Calculated properties

PBE predicts that NaMg₂Ta₃O₁₀ (space group P4/mmm) has a formation energy from the elements of -2.48 eV/atom. WC predicts that HfNb5C3N3 (space group Cm) has an electronic DOS in a window of about ±0.4 eV centered on the Fermi energy of 0.357 states/eV per atom. PET-OMat-S (machine-learned potential) predicts that high quartz (SiO₂) has a lowest zone-center optical phonon frequency (negative if imaginary) of 13.39 1/cm. r2SCAN predicts that CrVO₃ (space group R3c) has a computed energy gap of 0.00 eV. MACE-MPA-0+D3(BJ) (machine-learned potential) gives CsScHf2O6 (space group Amm2) (remark: without LO-TO splitting) a maximum zone-center phonon frequency (no LO-TO splitting) of 768 1/cm. MACE-MPA-0 (machine-learned potential) predicts that CrCoCuPb (space group F-43m) has a bulk modulus B of 107 GPa. PBE gives Nb₂O₅ (space group Cmmm) (+2.4% uniaxial strain along [100], other dimensions held) a computed direct band gap of 2.180 eV. When unstrained Nb2O5 (orthorhombic T-phase, Pbam) is measured, the band gap is 3.42 eV (powder, UV-vis spectroscopy). PBE+D3(BJ) predicts that Sb2Te3 (space group R-3m) (-0.5% biaxial strain in the (0001) plane) has a strain along the (0001) plane normal of 0.548 %.